compound; symmetry; case; theory; remark; result; experimental value
orthorhombic Sc₂Si₃; Fdd2, no. 43; -; PET-OMAD-S (machine-learned potential); -; average volume per atom 16.2 A^3/atom; -
monoclinic tritin tetraoxide (Sn₃O₄); P2₁/c, no. 14; -; r2SCAN+rVV10; without LO-TO splitting; top zone-centre optical mode 722 cm^-1; Sn3O4 (monoclinic, P21/c): highest zone-centre phonon 700 cm⁻¹ (film, 295 K, Raman)
AgCuAl2Se4; I-42m; -; PET-MAD-S 1.6+D3(BJ) (machine-learned potential); -; average volume per atom 22.6 A^3/atom; -
hexagonal RhTi₆Te₂; P6̄2m, no. 189; -; SCAN; -; average volume per atom 17.7 A^3/atom; -
karelianite (vanadium trioxide); -; (112̄0) biaxial strain, ε_∥ = +2%, ε_⊥ = 0; DFT (PBEsol); -; min. optical phonon freq. at Γ (imag. as negative) 213.3 cm^-1; -
Ta2WIr; Fm-3m; -; mBEEF; -; "electronic density of states near the Fermi level (within about 0.2 eV) 0.651 states/eV per atom; Fermi-surface average of v_F 4.893 10⁵ m/s"; -
tetragonal Ca₂OTe; P4/nmm, no. 129; -; DFT (PBEsol); -; bulk modulus B 57 GPa; -
monoclinic TiIn₂F₆; C2/m, no. 12; +3% shear deformation between [001] and [010]; r2SCAN meta-GGA; doubtful: it relaxed to a cell whose proportions differ from the given one's by over 8%; static relative permittivity 25.9; -
CuAl2-type In₂Cu; -; -; optB86b-vdW; -; electronic density of states near the Fermi level (within about 0.2 eV) 0.383 states/eV per atom; -
orthorhombic CBrN; Pmmn, no. 59; -; DD-RSH-CAM; -; calculated min. direct gap 8.886 eV; -
monoclinic Au₂Te₂Se; C2/m, no. 12; -; AM05; -; average volume per atom 23.0 A^3/atom; -
tetragonal Sn₄CuNi; P4/mmm, no. 123; +1.2% shear deformation between [110] and [001]; rSCAN; -; electronic density of states near the Fermi level (within about 0.2 eV) 0.342 states/eV per atom; -
orthorhombic TaCu₃S₂Te₂; Cmm2, no. 35; uniaxial [010] strain of +1.5%; DFT (PBEsol); -; average volume per atom 22.8 A^3/atom; -
MgZn3S3Te; P3m1; -; HSE06 hybrid DFT; -; average electron effective mass 0.20 m₀; -
LaSc2Ga3; P4/mmm; +0.8% biaxial strain in the (001) plane; r2SCAN meta-GGA; without LO-TO splitting; top zone-centre optical mode 229 cm^-1; -
tetragonal Ge₅C₃; I4̄2m, no. 121; -; HSE06 hybrid DFT; -; calculated VBM–CBM gap 0.96 eV; -
trigonal B₆Sb₅P; P31m, no. 157; +1.5% shear deformation between [112̄0] and [0001]; r2SCAN meta-GGA; without LO-TO splitting; top zone-centre optical mode 690 cm^-1; -
Zr2CN; Pmmn; on the lattice of Nb2CN; MS0; -; electronic density of states near the Fermi level (within about 0.2 eV) 0.178 states/eV per atom; -
tetragonal Al₄Cu₄Mo₃V; I4mm, no. 107; at 16 GPa; r2SCAN meta-GGA; -; electronic density of states near the Fermi level (within about 0.4 eV) 0.445 states/eV per atom; -
trigonal magnesium hexafluorostannate (MgSnF₆); P312, no. 149; -; DFT-LDA; -; average electron effective mass 0.57 m₀; -
cubic Al₂AgNi; Fm3̄m, no. 225; -; DFT (PBEsol); without LO-TO splitting; top zone-centre optical mode 279 cm^-1; -
monoclinic MoMgSe₄; C2/c, no. 15; -; r2SCAN+rVV10; -; "shortest Mo–neighbor distance in the first coordination shell 2.301 Å; longest Mo–neighbour distance in the first coordination sphere 2.799 Å"; -
tetragonal CaLiAs; P4/nmm, no. 129; -; DFT (PBEsol); without LO-TO splitting; top zone-centre optical mode 357 cm^-1; -
akimotoite (MgSiO3); R-3; -; HSE06 hybrid DFT; -; calculated min. direct gap 8.246 eV; MgSiO3 (enstatite, Pbca): band gap 8.8 eV (300 K, normal-incidence specular reflectance)
rhombohedral Pb₃BeSTe₃; R3m, no. 160; -; HSE06 hybrid DFT; -; E_form -0.35 eV atom⁻¹; -
RbNbS3; Cmc21; -; DFT (PBEsol); -; "cell length a 7.073 Å; length of lattice vector b 12.16 Å; unit-cell edge length c 5.911 Å; volumetric mass density 3.586 g/cm³; avg. NN distance r_NN 2.539 Å"; -
hexagonal GaV₄ZnC₂; P6̄m2, no. 187; -; r2SCAN meta-GGA; -; E_form -0.54 eV atom⁻¹; -
rhombohedral Ga₆InP₇; R3m, no. 160; -; PET-OMAD-S (machine-learned potential); without LO-TO splitting; top zone-centre optical mode 375 cm^-1; -
tetragonal InPtRhHf; I4̄m2, no. 119; -; HSE12s; -; electronic density of states near the Fermi level (within about 0.2 eV) 0.124 states/eV per atom; -
VPd2; Immm; -2.4% uniaxial strain along [001], other dimensions held; r2SCAN meta-GGA; without LO-TO splitting; top zone-centre optical mode 240 cm^-1; -
tetragonal ordered ZrAl₀.₅In₀.₅; I4/mmm, no. 139; fixed Zr₂ZnIn cell; DFT (PBEsol); -; "phonon contribution to the basal-plane electrical resistivity at room temperature 15.30 μΩ·cm; phonon resistivity ρ_ph parallel to c at room temperature 42.84 μΩ·cm; electron-phonon coupling constant λ 0.372; 300 K electron mean free path 6.920 nm"; -
CoNi3S4; P-43m; -; r2SCAN+rVV10; -; average volume per atom 16.1 A^3/atom; -